{"formula": "In₄PtMg(100) slab", "sg": "I4/mcm, No. 140", "case": "thickness t = 6.9 Å", "xc": "DFT (PBEsol)", "mean distance to the nearest neighbour [Å]": 2.768, "distance between the film's outermost nuclei [Å]": 5.395, "shortest distance between two atoms [Å]": 2.744}
{"formula": "zircon VLuO₄", "case": "W(Lu), 1 out of 6", "xc": "DFT (r2SCAN)", "substitution energy [eV]": 7.68}
{"formula": "Ti₃Ba₄O₁₀", "sg": "Fmm2, No. 42", "xc": "rev-vdW-DF2", "calculated widest gap near the Fermi level [eV]": 2.297, "calculated gap between filled and empty levels [eV]": 2.297}
{"formula": "MgTl2CoF6", "sg": "Fm-3m", "case": "Cu substituting for Co, 1 in 4", "xc": "DFT (r2SCAN)", "lattice constant a [Å]": 8.201, "mean distance from the doped site to its 6 nearest neighbours [Å]": 2.115, "change in volume per atom [%]": 0.135}
{"formula": "Pb₂BaC₂O₆F₂", "sg": "R3̄m, No. 166", "case": "In(Pb), 1 out of 8", "xc": "r²SCAN+D3(BJ)", "substitution energy [eV]": 1.04}
{"formula": "ZrSe₃", "sg": "P2₁/m, No. 11", "case": "Cu(Zr), 1 out of 8", "xc": "hybrid DFT (HSE06)", "remark": "doubtful: it includes the strain energy of another functional's geometry", "substitution energy [eV]": 6.34}
{"formula": "AlAu₄", "sg": "P2₁3, No. 198", "xc": "N12", "density of states within about 0.4 eV of the Fermi level [states/eV per atom]": 0.268}
{"formula": "In₂Zr(001) slab", "sg": "I4₁/amd, No. 141", "case": "thickness t = 6.8 Å", "xc": "DFT (PBEsol)", "calculated band gap [eV]": 0.00}
{"formula": "ZrHfO₄", "sg": "I4₁md, No. 109", "case": "V(Hf)⁰, 48-atom host supercell", "xc": "BEEF-vdW", "net spin moment of the cell [μB]": 4, "largest spin moment on one atom [μB]": 0.632}
{"formula": "Na2TiTeO6", "sg": "R-3", "case": "(11-20) surface, 8.1 Å film", "xc": "HISS", "electron affinity [eV]": 4.06}
{"formula": "B₆P₅N", "sg": "P6̄2m, No. 189", "xc": "MGGAC", "remark": "doubtful", "hole mass (harmonic mean over directions) [m_e]": 0.340}
{"formula": "GaIn₃Se₄", "sg": "Pmm2, No. 25", "xc": "HSE06+D3(BJ)", "calculated widest gap near the Fermi level [eV]": 1.323, "calculated gap between filled and empty levels [eV]": 1.323}
{"formula": "Ga₂PdPtLa", "sg": "Cmme, No. 67", "case": "Ag(Pt), 1 out of 6", "xc": "optB88-vdW", "density of states within about 0.4 eV of the Fermi level [states/eV per atom]": 0.617}
{"formula": "Mg₂SSe(110) slab", "sg": "I4̄2d, No. 122", "case": "thickness t = 10.2 Å", "xc": "HISS", "electron affinity [eV]": 2.81}
{"formula": "SrSnTeO6", "sg": "P312", "case": "Nb substituting for Sn, 1 in 6", "xc": "r²SCAN+rVV10", "net spin moment of the cell [μB]": 0.980, "largest spin moment on one atom [μB]": 0.392}
{"formula": "zinc-blende SiGe", "sg": "F-43m", "case": "Au substituting for Si, 12.5% Au", "xc": "DD-PBE0", "remark": "doubtful", "net spin moment of the cell [μB]": 0.250, "largest spin moment on one atom [μB]": 0.035}
{"formula": "YBaP₂O₈", "sg": "P3̄m1, No. 164", "case": "N(O) (1-fold site), 1 out of 24", "xc": "DFT-LDA", "density of states within about 0.4 eV of the Fermi level [states/eV per atom]": 0.588}
{"formula": "NiAgCu2", "sg": "P4/mmm", "case": "Fe substituting for Ni, 1 in 8", "xc": "r²SCAN+rVV10", "substitution energy [eV]": 0.27}
{"formula": "Ga₃NPAs(010) slab", "sg": "Imm2, No. 44", "case": "thickness t = 7.4 Å", "xc": "DFT (r2SCAN)", "ionization energy [eV]": 4.85}
{"formula": "cubic CaGeO₃ perovskite", "xc": "DFT (PBEsol)", "volume [Å³/atom]": 10.4, "experimental value": "CaGeO3 (Pnma): volume = 10.32 Å³/atom (diffraction)"}
{"formula": "Au₂CaSi₂(100) slab", "sg": "I4/mmm, No. 139", "case": "thickness t = 6.5 Å", "xc": "TM", "work function [eV]": 4.12}
{"formula": "Cd4Mg3ZnS2Te6", "sg": "Cm", "xc": "DFT (r2SCAN)", "formation energy [eV/atom]": -0.81}
{"formula": "SnCdPbTe₃(100) slab", "sg": "Imm2, No. 44", "case": "thickness t = 4.4 Å", "xc": "hybrid DFT (HSE06)", "calculated band gap [eV]": 1.36}
{"formula": "Al₄CoIr₂", "sg": "R3̄m, No. 166", "xc": "r²SCAN+rVV10", "density of states within about 0.2 eV of the Fermi level [states/eV per atom]": 0.512}
{"formula": "AlMnSc", "sg": "Imma, No. 74", "case": "Mn(Al)⁰, 36-atom host supercell", "xc": "hybrid DFT (HSE06)", "density of states within about 0.4 eV of the Fermi level [states/eV per atom]": 0.580, "spin polarisation near the Fermi level [%]": -30.86, "net spin moment of the cell [μB]": 41.09, "largest spin moment on one atom [μB]": 3.781}
{"formula": "Al₂Pd₄La", "sg": "I4/mmm, No. 139", "xc": "DFT (PBEsol)", "volume [Å³/atom]": 16.9}
{"formula": "CeCsS₂(112̄0) slab", "sg": "R3̄m, No. 166", "case": "thickness t = 4.2 Å", "xc": "rMS-RPBEl", "electron affinity [eV]": 1.95}
{"formula": "Cu₂AgPS₄", "sg": "Pmn2₁, No. 31", "case": "Au(Ag), 1 out of 4", "xc": "r²SCAN+SOC", "remark": "doubtful: it includes the strain energy of another functional's geometry", "substitution energy [eV]": 0.75}
{"formula": "Ni₅Sc₄Ca(110) slab", "sg": "P4/mmm, No. 123", "case": "thickness t = 6.7 Å", "xc": "DFT (PBEsol)", "calculated band gap [eV]": 0.00}
{"formula": "CuAu₃(100) slab", "sg": "I4/mmm, No. 139", "case": "thickness t = 4.0 Å", "xc": "DFT (PBEsol)", "surface energy [J/m2]": 1.34}
{"formula": "Ga₈Mg₃Sr₃", "sg": "C2/m, No. 12", "case": "V(Sr)⁰ (site 1 of 2), 28-atom host supercell", "xc": "DFT (r2SCAN)", "mean outward shift of the defect site's first shell of neighbours [Å]": -0.024, "largest shift of a host atom [Å]": 0.081}
{"formula": "AlZnCu₂Sc₄", "sg": "R3̄m, No. 166", "xc": "DFT (PBEsol)", "bulk modulus [GPa]": 89}